HSE06 predicts that trigonal NaLiZnS2 (P3m1) (-0.75% biaxial strain in the (0001) plane) has a computed band-gap energy of 3.09 eV. Experimentally, unstrained NaLiZnS2 (alloy, P-3m1) has a band gap of 3.41 eV (UV-Vis transmission). r2SCAN gives orthorhombic La2PtLi (Pmc21) (on the lattice of La2PtPd) a D(E) averaged from about 0.2 eV below to about 0.2 eV above EF of 0.929 states/eV per atom. r²SCAN+SOC predicts that tetragonal Ni5Au (P4/mmm) has a computed band-gap energy of 0.00 eV. r2SCAN gives tetragonal TiMnIrRu (P4/nmm) a magnetic moment per atom of 1.05 Bohr magnetons per atom. MACE-MPA-0 (machine-learned potential) predicts that rhombohedral LuAlB2O6 (R-3) has a bulk modulus of 177 GPa. r²SCAN+rVV10 gives dry ice (CO2) an atomic volume of 13.1 Å³/atom. In experiments on it, the volume is 14.82 Å³/atom (150 K, diffraction). LDA predicts that tetragonal NiO2 (I41/amd) has an atomic volume of 9.7 Å³/atom. HSE06 predicts that rhombohedral ordered Mg0.25Cd0.75S0.5Se0.5 (R3m) has a computed minimum vertical band gap of 1.849 eV.